| crystal | space group | system | method | remark | result | experiment |
|---|---|---|---|---|---|---|
| GaCdCuO3 | P3m1, no. 156 | under 8 GPa pressure | WC | - | electronic DOS in a window of about ±0.2 eV centered on the Fermi energy 0.593 states/eV per atom | - |
| HfCaO3 | Pm-3m, no. 221 | constrained to the CaTiO3 lattice | vdW-DF | - | orientationally averaged effective hole mass (harmonic average) 1.186 m_0 | - |
| ferroelectric NaNO2 | - | under uniaxial strain of +1.6% in the [010] direction, other dimensions fixed | GW (G0W0@PBE) | - | calculated bandgap energy 6.64 eV | unstrained NaNO2 (Imm2): optical gap = 3.22 eV (77 K, optical absorption onset) |
| Os2LuSi2 | I4/mmm, no. 139 | biaxially strained by +1.5% in the (100) plane | r2SCAN meta-GGA | - | cell volume per atom 16.6 Å^3/atom | - |
| A15 AuZr3 | - | - | EAM (force field) | - | softest optical mode frequency at q = 0 (negative if unstable) 42.13 cm⁻¹ | - |
| Sn2KCsCl6 | P4/mmm, no. 123 | - | HSE06@PBE | - | calculated bandgap energy 1.07 eV | - |
| Al2TeSe | R3m, no. 160 | constrained to the Ga2TeSe lattice | DFT-LDA | - | calculated bandgap energy 0.67 eV | - |
| Cs4BiNbBr12 | R-3m | on the lattice of Cs4BiNbI12 | r2SCAN meta-GGA | doubtful | average electron effective mass 6.00 m_0 | - |